First-principles data

At the r2SCAN meta-GGA level, FeNi3S4 in P-43m ((001) in-plane biaxial strain of +3%) shows a computed band gap of 0.00 eV.

In the lab, MnTe (P63/mmc) shows a band gap of 1.3 eV (roughly, an indirect gap, at liquid-helium temperature, on a bulk sample). According to r2SCAN meta-GGA, manganese(II) telluride in P42/mnm (with the lattice vectors of ZnTe) has a computed band gap of 0.00 eV.

According to SevenNet-0 (machine-learned potential), ordered Cd0.75Hg0.25Se in Pm-3m has an atomic volume of 24.1 Å³/atom.

At the DFT (PBEsol) level, Ir5Au in Cmmm shows an electronic density of states near the Fermi level (within about 0.2 eV) of 1.265 states/eV per atom.

At the SevenNet-l3i5 (machine-learned potential) level, HfTiNi in Pnma shows a ΔE_f of -0.37 eV atom⁻¹.

At the DFT (PBEsol) level, Mg6Si2NF in Fm-3m ((111) in-plane biaxial strain of -0.8%) shows an atomic volume of 15.4 Å³/atom.

According to optB88-vdW, Sc4BiSe3 in Pmmm has an electronic density of states near the Fermi level (within about 0.2 eV) of 0.608 states/eV per atom.

At the r2SCAN meta-GGA level, scandium disilicide in C2/m shows an electronic density of states near the Fermi level (within about 0.2 eV) of 0.350 states/eV per atom.

At the PET-MAD-S 1.6 (machine-learned potential) level, Sb2Au2Sn in P3m1 shows a lowest optical-branch frequency at the BZ center (negative for an imaginary mode) of 42.30 1/cm.

According to r2SCAN meta-GGA, Sc3InS6 in Cmc21 has an atomic volume of 20.7 Å³/atom.

At the AM05 level, cadmium disulfate in P-1 (remark: doubtful: it includes the strain energy of another functional's geometry) shows a ΔE_f of -1.20 eV atom⁻¹.

According to SG4, SrLa2SnO6 in R-3 has a computed band gap of 3.69 eV.

At the vdW-DF-C09 level, AgScF4 in P4/mmm (remark: doubtful: it includes the strain energy of another functional's geometry) shows a ΔE_f of -3.09 eV atom⁻¹.

At the PET-MAD-S 1.6 (machine-learned potential) level, Cs2SnF6 in Fm-3m shows a G_H of 18.53 GPa, a VRH Young's modulus of 41.46 GPa, a C11 of 43.95 GPa, a C12 of 5.19 GPa, a C44 of 17.99 GPa and a Poisson's ratio (Hill) of 0.118.

At the DD-PBE0 level, PtN2O2 in R-3m (uniaxial strain ∥ [1-100]: +2.4%) shows a computed band gap of 3.11 eV.

According to GAM, LiIn2GaI4 in P2/m has an atomic volume of 42.3 Å³/atom.

At the r2SCAN meta-GGA level, ordered GaAs0.4Sb0.6 in R-3m (with the lattice vectors of In5As2Sb3) shows an electronic density of states near the Fermi level (within about 0.2 eV) of 0.564 states/eV per atom.

At the DFT (PBEsol) level, Cs2InCl5 in P4/mmm shows a G_H of 6.20 GPa, a VRH Young's modulus of 15.82 GPa, a C11 of 19.94 GPa, a C12 of 2.02 GPa and a C13 of 6.28 GPa.

According to mBJ, K2HgSiTe4 in I-42m (uniaxial strain ∥ [001]: -0.75%) has a m_h* (harmonic average over directions) of 0.917 m₀.

When unstrained GeO2 (quartz, P3121) is measured, the refractive index is 1.735. According to HSE06+BSE, alpha-quartz germania in P3121 (uniaxial strain ∥ [1-100]: -0.75%) has a lowest direct exciton binding energy of 0.757 eV and a n_BSE(589 nm) of 1.776.

At the r2SCAN meta-GGA level, WTi2Si2C5 in R3m (under an applied pressure of 10 GPa) shows an electronic density of states near the Fermi level (within about 0.2 eV) of 0.317 states/eV per atom.

According to DFT (PBEsol), SrHg2InBi in C2/m (remark: doubtful) has an electronic density of states near the Fermi level (within about 0.2 eV) of 0.253 states/eV per atom.

According to DFT (PBEsol), Fe9Co2Ni in P4/mmm has a ΔE_f of 0.00 eV atom⁻¹.

According to AM05, CuGeF4 in C2/c has a net magnetization of 0.17 μB per atom.

At the r2SCAN meta-GGA level, Mn2Cu3 in I4/mmm (remark: not the ground state) shows a net magnetization of 1.65 μB per atom.

At the HSE06 hybrid DFT level, Sr2Cu2ZrSe5 in C2/m shows a computed minimum vertical band gap of 0.906 eV.

At the DFT (PBEsol) level, ScInCS in P2/m shows an atomic volume of 15.7 Å³/atom.

At the B1WC level, sulphur dioxide in Aea2 shows a computed band gap of 4.41 eV.

At the DFT (PBEsol) level, Hf2TiVO8 in Pmm2 (under an applied pressure of 3 GPa) shows a net magnetization of 0.08 μB per atom.

According to DFT (PBEsol), Sc4SbTe3S in Cm has an atomic volume of 24.8 Å³/atom.

According to r2SCAN meta-GGA, Ag3Cd2AsO6 in C2/m (applied [010]–[100] shear of +2.4%) has a computed band gap of 0.43 eV.

At the HSE06 hybrid DFT level, RuAu7 in I4/mmm shows a ΔE_f of 0.18 eV atom⁻¹.